Task: estimate the HISS result for GaSnSe3 in P-31m (+1.5% biaxial strain in the (0001) plane, other dimensions held).
Answer: calculated bandgap energy 0.62 eV

Q: What does DFT (LDA) give for TiVC2 in P3m1 (on the lattice of TiSiC2)?
A: The calculated bandgap energy is 0.00 eV.

Q: What does DD-RSH-CAM give for ordered ZnGe₀.₅Si₀.₅N₂ in No. 82 (-3% biaxial strain in the (001) plane, other dimensions held)?
A: The calculated bandgap energy is 5.15 eV.

Task: estimate the r²SCAN50 result for ordered RbAl₀.₂₅Ga₀.₇₅Si₀.₅Ge₀.₅ in No. 44 (+0.8% uniaxial strain along [001]) (remark: doubtful: the k-mesh, or the interpolation on it, may be too coarse).
Answer: calculated bandgap energy 2.25 eV

Task: estimate the HSE12s result for As1 Au1 Sn1 in No. 156.
Answer: calculated bandgap energy 0.00 eV

Q: What does DFT (r2SCAN) give for Au2 Ga1 Pd1 in No. 69?
A: The calculated bandgap energy is 0.00 eV.

Q: What does B3LYP give for Ge1 Sr2 in No. 225?
A: The calculated bandgap energy is 1.31 eV.

Task: estimate the MS1 result for Ag1 In3 La2 in No. 156.
Answer: calculated bandgap energy 0.00 eV

Task: estimate the DFT (LDA) result for Ba2 O5 Sc2 in No. 123 (at 6 GPa).
Answer: calculated bandgap energy 1.57 eV

Q: What does r²SCAN+rVV10 give for Nb3 Pt2 in No. 139?
A: The calculated bandgap energy is 0.00 eV.

Task: estimate the DFT (LDA) result for ordered Sn₂ZnSe₀.₅Te₂.₅ in No. 156.
Answer: calculated bandgap energy 0.00 eV

Experiment gives Ba1 Br1 I1 (Pnma) a band gap of 5.58 eV (measured exciton peak).
Q: What does r²SCANh give for Ba1 Br1 I1 in No. 62?
A: The calculated bandgap energy is 4.57 eV.